Computed values

Q: What does DFT-PBE give for rhombohedral NiMnO2 (No. 166)?
A: The calculated band gap is 0.45 eV.

Q: What does DFT-r2SCAN give for FeRh4Al3 (I4/mmm)?
A: The volume is 13.2 Å³ per atom.

Q: What does DFT-HSE06 give for cubic Li3Ir (No. 225)?
A: The calculated band gap is 0.00 eV.

Q: What does r2SCAN+U give for α-GaF3 (treated as non-magnetic)?
A: The volume is 11.5 Å³ per atom.
Experiment gives GaF3 (R-3c) a volume of 11.77 Å³/atom (293 K, diffraction).

Task: estimate the DFT-r2SCAN result for tetragonal KMo2O6 (No. 123).
Answer: calculated band gap 0.00 eV

Task: estimate the DFT-r2SCAN result for ScCr2Be6 (R-3m).
Answer: largest atomic moment 3.05 μB, magnetisation 0.00 T and size of the spin polarisation at Fermi level 0.0 %

Task: estimate the DFT-HSE06 result for B2 CsF.
Answer: calculated band gap 8.01 eV
In the lab, CsF (Fm-3m) shows a band gap of 9.9 eV.

Q: What does DFT-r2SCAN give for ReMnSi (Pnma)?
A: The largest atomic moment is 2.59 μB, the magnetisation is 0.00 T, the size of the spin polarisation at Fermi level is 0.0 % and the lead of parallel spins over the best other order is -37.9 meV per magnetic atom.

Q: What does r2SCAN+rVV10 give for rhombohedral CrSbO3 (No. 161)?
A: The volume is 12.2 Å³ per atom.

Q: What does DFT-r2SCAN give for ZrNi2Si2 (I4/mmm)?
A: The density is 6.48 g/cm³, the energy above competing phases is -48 meV/atom, the cohesive energy is 5.71 eV/atom and the states at Fermi level is 0.51 per eV per atom.

Task: estimate the a fit to the RPA's screening (on r2SCAN's bands) result for CuI (P-3m1).
Answer: inverse range of the screening 1.26 Å⁻¹

Task: estimate the rev-vdW-DF2 result for tetragonal RbTl4Br5 (No. 123).
Answer: volume 31.9 Å³ per atom

Q: What does r2SCAN+U give for Al3VO6 (R32)?
A: The volume is 8.9 Å³ per atom.

Q: What does r2SCAN+U give for monoclinic AlCr3O6 (No. 3)?
A: The net magnetic moment is 0.00 μB per atom.

Task: estimate the DFT-r2SCAN result for cubic Y3MnN (No. 221).
Answer: formation energy -0.74 eV per atom

Q: What does r2SCAN+U give for tetragonal LiFeSi2O6 (No. 81)?
A: The largest atomic moment is 3.80 μB, the magnetisation is 0.00 T and the lead of parallel spins over the best other order is -6 meV per magnetic atom.

Q: What does r2SCAN+rVV10 give for orthorhombic LuYAg2Se4 (No. 74)?
A: The calculated band gap is 1.85 eV.

Task: estimate the DFT-r2SCAN result for tetragonal ThSiS (No. 139).
Answer: formation energy -1.50 eV per atom

Q: What does DFT-PBE give for Cs4ZrSe4 (P-421c)?
A: The density is 3.84 g/cm³ and the cohesive energy is 3.49 eV/atom.

Task: estimate the r2SCAN+U result for Ruddlesden-Popper Sr3Fe2O6.
Answer: Debye mean of the sound speeds 3.78 km/s, highest sound speed in any direction 7.07 km/s, lowest sound speed in any direction 2.42 km/s, acoustic impedance of a polycrystal 32.2 MRayl and least lattice thermal conductivity at 300 K by Cahill's model 1.08 W/(m K)

Q: What does DFT-r2SCAN give for orthorhombic VSb (No. 63)?
A: The largest atomic moment is 2.20 μB, the magnetisation is 0.00 T, the size of the spin polarisation at Fermi level is 0.0 % and the lead of parallel spins over the best other order is -189 meV per magnetic atom.

Task: estimate the DFT-r2SCAN result for tetragonal NiPd2Be3 (No. 123).
Answer: bulk modulus 191 GPa

Task: estimate the r2SCAN+rVV10 result for monoclinic RbMo2Br4Cl3 (No. 13).
Answer: volume 27.3 Å³ per atom

Q: What does DFT-r2SCAN give for orthorhombic BaYCuSe3 (No. 63)?
A: The formation energy is -1.85 eV per atom.